{"compound": "SrCl2", "space_group": "Pnnm", "measured": "SrCl2 (Fm-3m): volume 28.23 Å³/atom (diffraction)", "method": "SevenNet-l3i5 (machine-learned potential)", "remark": "doubtful", "average volume per atom [A^3/atom]": 34}
{"compound": "SnGeSi", "space_group": "Pmm2", "system": "-0.75% uniaxial strain along [001]", "method": "DFT-PBEsol", "average volume per atom [A^3/atom]": 25}
{"compound": "AsGa3In4Sb6", "space_group": "R3m, #160", "method": "DFT-PBE", "average volume per atom [A^3/atom]": 33}
{"compound": "Gd4GeSb7", "space_group": "P1, #1", "method": "PBE+U", "average volume per atom [A^3/atom]": 28}
{"compound": "titanium monosilicide", "space_group": "Cmmm, #65", "method": "rSCAN", "average volume per atom [A^3/atom]": 14}
{"compound": "Al2NiPt", "space_group": "Pmn2_1, #31", "system": "-3% uniaxial strain along [010]", "method": "DFT-PBE", "average volume per atom [A^3/atom]": 14}
{"compound": "W4Mo3", "space_group": "C2/m", "method": "DFT-PBEsol", "average volume per atom [A^3/atom]": 16}
{"compound": "NbP", "space_group": "Fm-3m", "method": "MACE-MPA-0 (machine-learned potential)", "average volume per atom [A^3/atom]": 15}